We ran LDA on PbCd2SSe2 (P3m1) and found that its volume is 22.7 Å3/atom.

When Al₂InNAs₂ (No. 44) (-0.75% isotropic strain within the (100) plane) is calculated with BLYP, the volume is 21.2 Å3/atom.

We ran rVV10 on Pt3SeS3Te2 (P3m1) and found that its volume is 21.6 Å3/atom.

We ran PBEsol on Ga₄NP₂As (No. 8) (-1.2% isotropic strain within the (001) plane) and found that its volume is 17.9 Å3/atom.

We ran HISS on AgTeF₆ (No. 225) and found that its volume is 20.7 Å3/atom.

When ordered Mg₀.₄Zn₀.₆O (No. 8) is calculated with r2SCAN0, the volume is 11.6 Å3/atom.

When Mg₃PbSSe₃ (No. 25) is calculated with PBEsol, the volume is 27.7 Å3/atom.

We ran PBEsol on Sn2Si (C2/m) (remark: doubtful: it relaxed to a cell whose proportions differ from the given one's by over 8%) and found that its volume is 29.1 Å3/atom.

When NiHfSi₂ (No. 31) is calculated with AM05, the volume is 13.7 Å3/atom.

When ScAl (P21/m) is calculated with HSE06, the volume is 20.2 Å3/atom.

We ran SevenNet-l3i5 (machine-learned potential) on MgCu₂GeSe₄ (No. 82) and found that its volume is 23.4 Å3/atom.

We ran r2SCAN-L on Nb₄Ta₂TiZrGe₄ (No. 107) and found that its volume is 17.5 Å3/atom.

When AuLaSi₂ (No. 166) is calculated with AM05, the volume is 20.1 Å3/atom.

We ran r²SCAN on Cd₂Cs₂SPo₂ (No. 12) and found that its volume is 40.0 Å3/atom.

When NaCl-type hafnium carbide is calculated with r²SCAN, the volume is 12.5 Å3/atom.

We ran PET-OMAD-S (machine-learned potential) on BaSr2SnO (P4/mmm) and found that its volume is 28.3 Å3/atom.

When W₂ZrSi₂ (No. 127) is calculated with r²SCAN, the volume is 15.6 Å3/atom.

When V3Si (Pm-3n) is measured, the volume is 13.30 Å³/atom (diffraction). We ran r²SCAN on V₃Si (trivanadium silicide) (No. 123) and found that its volume is 13.0 Å3/atom.

We ran optB86b-vdW on WMoNb₂V₂P₆ (No. 146) and found that its volume is 14.6 Å3/atom.

We ran r2SCAN+D3(BJ)-ATM on WScMg₂S₃O₃ (No. 1) and found that its volume is 15.6 Å3/atom.

We ran MS0 on B₃PAsSb (No. 44) and found that its volume is 14.3 Å3/atom.

We ran LDA on AsSeBr (P21/m) and found that its volume is 24.6 Å3/atom.

When AlZnMg (No. 189) is calculated with r2SCAN-L, the volume is 17.3 Å3/atom.

When InCuSc (No. 216) is calculated with SevenNet-l3i5 (machine-learned potential), the volume is 20.6 Å3/atom.

We ran HSE06+D3(BJ) on As3PTe6 (Pm) (remark: doubtful: the cells may differ in a second way, such as a distortion that only some of them made, so their differences needn't come from the stated change) and found that its volume is 25.6 Å3/atom.

When AuBa₂O₂Br (No. 166) is calculated with PBEsol, the volume is 26.2 Å3/atom.

We ran PET-OMAD-S (machine-learned potential) on ordered Sn₀.₁₂₅Ge₀.₁₂₅Si₀.₇₅ (No. 111) and found that its volume is 21.9 Å3/atom.

Measurements on AgInO2 (R-3m) find a volume of 14.63 Å³/atom (diffraction). We ran LDA on delafossite AgInO2 (R-3m) and found that its volume is 14.1 Å3/atom.

When ordered In₀.₅Al₀.₅O (No. 33) is calculated with r²SCAN, the volume is 16.1 Å3/atom.

We ran r²SCAN on La₂CaSe₃ (No. 164) and found that its volume is 27.8 Å3/atom.

When CuAgF₆ (No. 148) (+1.2% isotropic strain within the (112̄0) plane) is calculated with HSE06, the volume is 13.2 Å3/atom.

In the lab, unstrained GaAs (F-43m) shows a volume of 22.59 Å³/atom (diffraction). When GaAs (gallium arsenide) (+2% isotropic strain within the (110) plane) is calculated with PBEsol+D3, the volume is 23.4 Å3/atom.